Simulation summary

monoclinic Al2In2NAs3 in No. 6 by DFT (LDA) → lattice parameter along the a axis 5.413 Å, b 3.802 Å, c 8.023 Å, density 5.254 g/cc, ⟨d_NN⟩ 2.249 Å, ∠(a, c) of the conventional cell 90.72 deg
MnCoNi6 in P4/mmm by DFT-PBE → enthalpy of formation -0.05 eV atom⁻¹
hexagonal niobium phosphide (NbP) in No. 187 by AM05 → V/N 15.5 Å³/atom
Sc2InN3 in C2/m, +1.5% uniaxial strain along [001] by DFT-PBEsol → strain energy E_s 2.459 meV per atom, uniaxial stress (tension positive) 4.636 GPa
trigonal Au3RbSe2 in No. 164, +1.2% (0001) biaxial strain by DFT-PBEsol → conduction-band effective mass 0.29 m₀
trigonal Mg3HgS3Se in No. 156, in the HgCd3S3Se lattice by DFT (r2SCAN) → calculated minimum direct energy gap 1.070 eV
PtHf2S5Se, two-dimensional crystal by hybrid DFT (HSE06) → calculated minimum direct energy gap 2.029 eV
Li3PbC2 in Imm2 by DFT-PBE → density 4.038 g/cc, ⟨d_NN⟩ 1.949 Å, lattice parameter along the a axis 3.951 Å, b 5.444 Å, c 19.28 Å, mean first-shell distance ⟨R⟩ for the Pb site 2.116 Å
tetragonal RuCaO2Se in No. 123, 10 GPa by DFT-PBE → DOS near E_F (about ±0.2 eV) 0.526 states/eV per atom
tetragonal Hf2SrBaO6 in No. 132 by HSE06@PBE → calculated band gap 5.54 eV
Si3C5, two-dimensional crystal by DFT (r2SCAN) (remark: doubtful) → electron affinity (EA) 4.10 eV
orthorhombic Ga2WB2 in No. 44, -2.4% (100) biaxial strain by DFT-PBE → calculated band gap 0.00 eV
rhombohedral AlInScYO6 in No. 146, [1-100] axis strained by +3%, remaining dimensions unchanged by DFT-PBE → ⟨d_NN⟩ 2.041 Å, shortest O–neighbor distance in the first coordination shell 1.964 Å, longest center-to-vertex distance in the O coordination polyhedron 2.438 Å
rhombohedral Ni2CoFe in No. 160 by DFT-PBEsol → lattice parameter along the a axis 3.937 Å, c 19.24 Å, density 8.954 g/cc, ⟨d_NN⟩ 2.362 Å, shortest Co–neighbor distance in the first coordination shell 2.304 Å, longest center-to-vertex distance in the Co coordination polyhedron 2.804 Å
SrNbO3 in Pm-3m, at 10 GPa by DFT-PBE → V/N 12.9 Å³/atom; vs expt.: SrNbO3 (Pnma) at ambient pressure: volume = 13.07 Å³/atom (diffraction)
monoclinic Sn3GeSi2N8 in No. 6, [010] axis strained uniaxially by +1.5% by DFT-PBE → calculated band gap 1.04 eV